First-principles data

1. AgKC$_{2}$ (P4/mmm, no. 123), neutral K self-interstitial, 32-atom cell, chemical potentials of the pure elements: r2SCAN meta-GGA formation energy -0.1 eV
2. CuAuSrGe$_{2}$ (I-4m2, no. 119): DFT-LDA density of states within about 0.2 eV of the Fermi level 0.317 states/eV per atom
3. IrHf$_{2}$ (I4/mmm, no. 139), (100) face, 6.5 Å thick film: r2SCAN meta-GGA work function 3.6 eV
4. AlGa$_{3}$Ba (I4mm, no. 107), (100) face, 11.4 Å thick film: WC (remark: doubtful: it includes the strain energy of another functional's geometry) surface energy 0.8 J/m²
5. potassium zirconium fluoride (K$_{2}$ZrF$_{6}$) (C2/c, no. 15): DFT (PBEsol) volume 14 Å³ per atom; vs lab value: volume 14.49 Å³/atom (295 K, diffraction)
6. MgPt9Al2 (P4/mmm), Si substituting for Al, 1 in 8: DFT (PBEsol) density of states within about 0.4 eV of the Fermi level 0.622 states/eV per atom
7. ordered Mg$_{0.4}$Cd$_{0.6}$S$_{0.2}$Te$_{0.8}$ (R3m, no. 160), (11-20) face, 8.9 Å thick film: HISS ionization energy 6.3 eV
8. AuAg2Sn (P4/mmm): HSE06 hybrid DFT density of states within about 0.4 eV of the Fermi level 0.257 states/eV per atom